{"formula": "rhombohedral ordered GaAs₀.₅Sb₀.₅", "sg": "R3m, no. 160", "case": "Vac_Sb⁰ defect (site 1 of 2), 32-atom cell, chemical potentials of the pure elements", "xc": "PBEsol", "formation energy [eV]": 2.30}
{"formula": "C54 TiSi₂ (001) surface", "case": "t_film = 8.6 Å", "xc": "LDA", "remark": "doubtful: it includes the strain energy of another functional's geometry", "specific surface energy [J/m2]": 2.26}
{"formula": "Na2Li2SeS3", "sg": "P3m1", "xc": "revPBE", "electron effective mass m* [m₀]": 0.45}
{"formula": "tetragonal LiSbO₂", "sg": "P4mm, no. 99", "case": "nanosheet, 1-layer slab", "xc": "rev-vdW-DF2", "formation energy [eV per atom]": -1.62}
{"formula": "tetragonal barium telluride (BaTe₃)", "sg": "P4̄2₁m, no. 113", "xc": "PBEsol", "formation energy [eV per atom]": -0.92}
{"formula": "cubic K₂SiF₆", "sg": "Fm3̄m, no. 225", "case": "Vac_F⁰ defect, supercell size: 36 atoms", "xc": "LDA", "net spin magnetization integrated over the cell [Bohr magnetons]": 1, "maximum atom-resolved spin moment [Bohr magnetons]": 0.718}
{"formula": "rock-salt MgS (001) surface", "case": "t_film = 13.1 Å", "xc": "HSE06@PBE", "ionisation energy [eV]": 6.20}
{"formula": "trigonal Ge₂Sc₂Te₅", "sg": "P3̄m1, no. 164", "case": "Vac_Te⁰ defect (next to 3 Ge and 3 Sc), supercell size: 36 atoms", "xc": "rVV10", "average outward displacement of the defect's nearest neighbors [Å]": -0.191, "maximum displacement of a host atom from its unrelaxed position [Å]": 0.607}
{"formula": "CSi3", "sg": "R-3", "xc": "LAK", "remark": "doubtful", "electronic DOS in a window of about ±0.4 eV centered on the Fermi energy [states/eV per atom]": 0.114}
{"formula": "rhombohedral magnesium lead oxide (MgPbO₃)", "sg": "R3c, no. 161", "case": "(112̄0) face, t_film = 5.4 Å", "xc": "LDA", "electron affinity χ [eV]": 6.38}
{"formula": "trigonal ordered In₀.₂₅Ga₀.₇₅Se", "sg": "P3m1, no. 156", "case": "Bi_Se defect (site 4 of 4), 1 of 16 replaced", "xc": "PBEsol+D3", "remark": "doubtful", "net spin magnetization integrated over the cell [Bohr magnetons]": 0.003, "maximum atom-resolved spin moment [Bohr magnetons]": 0.000}
{"formula": "rhombohedral lanthanum yttrium aluminum oxide (LaYAl₂O₆)", "sg": "R32, no. 155", "case": "Ge_Al defect, 1 of 8 replaced", "xc": "HSE06+D3(BJ)-ATM", "remark": "doubtful", "net spin magnetization integrated over the cell [Bohr magnetons]": 0.250, "maximum atom-resolved spin moment [Bohr magnetons]": 0.015}
{"formula": "orthorhombic ordered Sn₀.₅Ge₀.₅O₂", "sg": "Pnc2, no. 30", "case": "Ge_Sn⁰ defect, 24-atom cell, chemical potentials of the pure elements", "xc": "r2SCAN", "remark": "doubtful", "formation energy [eV]": 0.37}
{"formula": "rhombohedral GaAlNAs (112̄0) surface", "sg": "R3m, no. 160", "case": "t_film = 5.3 Å", "xc": "PW91", "calculated min. direct gap [eV]": 0.599}
{"formula": "β-WSi₂", "xc": "PET-OMat-S (machine-learned potential)", "mean atomic volume [Å3/atom]": 13.6, "measured": "WSi2 (I4/mmm): volume 13.48 Å³/atom (diffraction)"}
{"formula": "tetragonal calcium palladium arsenide (CaPd₂As₂)", "sg": "I4/mmm, no. 139", "case": "As_Ca⁰ defect, 25-atom cell, chemical potentials of the pure elements", "xc": "r2SCAN", "formation energy [eV]": 3.94}
{"formula": "monoclinic HfO₂", "sg": "P2₁/c, no. 14", "case": "F_O defect (4-fold site), doped with 6.25% fluorine", "xc": "TPSS", "calculated max. energy gap near E_F [eV]": 4.120, "calculated energy gap between occupied and unoccupied states [eV]": 0.000, "measured": "undoped HfO2 (monoclinic, P21/c): band gap 5.8 eV"}
{"formula": "tetragonal barium rhodium silver arsenide (BaRhAgAs₂)", "sg": "I4̄m2, no. 119", "case": "(100) face, t_film = 6.7 Å", "xc": "PBEsol", "remark": "doubtful: it includes the strain energy of another functional's geometry", "specific surface energy [J/m2]": 0.69}
{"formula": "Zn3SSeTe", "sg": "P3m1", "case": "(11-20) surface, 6.1 Å film", "xc": "PBE", "ionisation energy [eV]": 5.62}
{"formula": "TiHfTaNbO8", "sg": "P-1", "xc": "PBEsol+U", "remark": "doubtful", "electronic DOS in a window of about ±0.4 eV centered on the Fermi energy [states/eV per atom]": 0.294, "spin polarization around the Fermi energy [%]": 5.29}
{"formula": "trigonal Hf₃Se₅S", "sg": "P31m, no. 157", "case": "nanosheet, 2 layers thick", "xc": "LDA", "calculated energy band gap [eV]": 0.54}
{"formula": "monoclinic W₂MoS₃Se₃", "sg": "Cm, no. 8", "xc": "PBE+D3(BJ)", "remark": "doubtful", "electron effective mass m* [m₀]": 0.59}
{"formula": "ordered CrI₁.₅Br₁.₅", "case": "nanosheet", "xc": "MS2", "calculated energy band gap [eV]": 2.08}
{"formula": "MgHgZnS3", "sg": "P3m1", "case": "(11-20) surface, 6.0 Å film", "xc": "RPBE+U", "calculated min. direct gap [eV]": 2.141}